| compound | space group | case | measured | theory | remark | result |
|---|---|---|---|---|---|---|
| TeBr₃ | Cm | at a pressure of 2 GPa | - | HSE06+D3 | - | softest optical mode frequency at q = 0 (negative if unstable) 36.42 cm⁻¹ |
| BaSnS₂ | Pm | - | BaSnS2 (P21/c): volume 28.57 Å³/atom (diffraction) | DFT-r2SCAN | - | V/N 28.5 Å³ per atom |
| delafossite copper gallium oxide | R3̄m | biaxially strained by -0.5% in the (101̄0) plane | - | DFT-PBEsol | - | total energy per atom referenced to zero strain 0.691 meV/atom; ⟨σ_∥⟩ (tension positive) -2.048 GPa |
| I₂BrF | C2/m | - | - | r2SCAN+D3(BJ) | doubtful | harmonic average of the effective mass of holes over crystal directions 1.520 mₑ |
| PtAu₂ | P3̄m1 | - | - | HSE12 | - | DOS near E_F (about ±0.4 eV) 0.297 states/eV per atom |
| magnesium metastannate (MgSnO₃) | Pnma | - | MgSnO3 (phase not stated): optical gap 3.38 eV (film, direct allowed, spray-deposited from 1:1 Mg:Sn solution, annealed at 500 C, Tauc plot) | DFT (LDA) | - | calculated bandgap energy 2.07 eV |
| YPd | Cmcm | - | YPd (phase not stated): formation enthalpy -190 kJ/mol (298 K, high temperature calorimetry) | PET-MAD-S 1.6 (machine-learned potential) | - | formation energy per atom -0.94 eV/atom |
| Ba₂TiNbO₆ | Fm3̄m | at a pressure of 2 GPa | - | r2SCAN+D3(BJ)-ATM | - | DOS near E_F (about ±0.2 eV) 0.216 states/eV per atom |
| ilmenite sodium niobate | - | - | volume 12.83 Å³/atom (diffraction) | DFT-PBEsol | - | V/N 12.8 Å³ per atom |
| K₂HgSiSe₄ | I4̄2m | +1.2% axial strain in the [001] direction | - | DFT (LDA) | - | total energy per atom referenced to zero strain 0.676 meV/atom; axial stress under uniaxial loading (tensile positive) 0.878 GPa |
| copper indium telluride (CuInTe₂) | R3m | - | - | rev-vdW-DF2 | - | DOS near E_F (about ±0.2 eV) 0.176 states/eV per atom; Fermi-surface average of v_F 3.917 10⁵ m/s |
| KAgCdS₂ | P2/c | - | - | vdW-DF3-opt2 | doubtful: it includes the strain energy of another functional's geometry | formation energy per atom -0.73 eV/atom |
| RbCdGaBr₆ | P312 | - | - | PET-OMAD-S (machine-learned potential) | - | VRH shear modulus G 6.19 GPa; Hill Young's modulus E_H 16.40 GPa; C11 30.62 GPa; C12 16.90 GPa; C13 7.10 GPa; C33 22.64 GPa |
| ScTiCu | P4/nmm | - | - | HISS | - | calculated bandgap energy 0.00 eV |
| Rb₃Bi₃Te₂SSe₃ | Cm | - | - | r2SCAN+rVV10 | - | V/N 33.3 Å³ per atom |
| KLiPdCl₆ | P312 | - | - | DD-RSH-CAM | - | calculated direct gap E_g,dir 4.332 eV |
| AsSbSeTe₂ | C2/m | - | - | r2SCAN+D3(BJ) | - | softest optical mode frequency at q = 0 (negative if unstable) 31.54 cm⁻¹ |
| Sr3Cr2O6 | I4/mmm | - | - | PET-OMat-S (machine-learned potential) | - | VRH shear modulus G 63.92 GPa; Hill Young's modulus E_H 161.4 GPa; C11 210.4 GPa; C12 94.09 GPa; C13 54.23 GPa; C33 199.3 GPa |
| MnPbO₃ | R3̄ | - | - | DD-RSH-CAM | - | calculated bandgap energy 3.04 eV |
| MoCuAl4 | I4/mmm | - | - | DFT-HSE06 | doubtful: it includes the strain energy of another functional's geometry | formation energy per atom -0.25 eV/atom |
| LaZn₃Al | I4mm | - | - | r2SCAN+rVV10 | - | formation energy per atom -0.42 eV/atom |
| TiMoN₂ | Pmmn | - | - | DFT-PBEsol | - | bulk resistivity at room temperature 21.9 μΩ-cm |
| thallium hexafluoroarsenate (TlAsF₆) | R3̄ | - | - | MS-B86bl | - | formation energy per atom -1.99 eV/atom |
| CdLuAsS | R3m | - | - | DFT-r2SCAN | - | formation energy per atom -1.02 eV/atom |
| SrGa₄ | I4/mmm | - | - | DFT-HSE06 | - | DOS near E_F (about ±0.2 eV) 0.182 states/eV per atom |
| CsKCaBrI₃ | Imm2 | - | - | DFT-HSE06 | without LO-TO splitting | highest-frequency Γ mode without LO–TO splitting 210 cm⁻¹ |
| Sc₂HfInC | P4/mmm | - | - | MACE-MPA-0 (machine-learned potential) | - | softest optical mode frequency at q = 0 (negative if unstable) 88.18 cm⁻¹ |
| NaTaO3 | Cmmm | - | NaTaO3 (orthorhombic perovskite, Pnma): formation enthalpy -1378 kJ/mol (powder, 298 K, oxide melt solution calorimetry with thermochemical cycle) | DFT-r2SCAN | - | formation energy per atom -2.80 eV/atom |
| Co2AlNi2 | C2/m | - | - | DFT-PBEsol | - | softest optical mode frequency at q = 0 (negative if unstable) 192.7 cm⁻¹ |
| SbNTe | P2₁/c | biaxially strained by +3% in the (001) plane | - | PET-OMat-S+D3(BJ) (machine-learned potential) | doubtful: it relaxed to a cell whose proportions differ from the given one's by over 8% | total energy per atom referenced to zero strain 1.844 meV/atom; ⟨σ_∥⟩ (tension positive) 0.241 GPa |
| Ga₂Al₃PBi₄ | R3m | - | - | DFT-r2SCAN | - | formation energy per atom -0.07 eV/atom |
| In₂SiGeO₇ | Imma | - | - | r2SCAN+D3(BJ)-ATM | - | CBM effective mass 0.27 mₑ |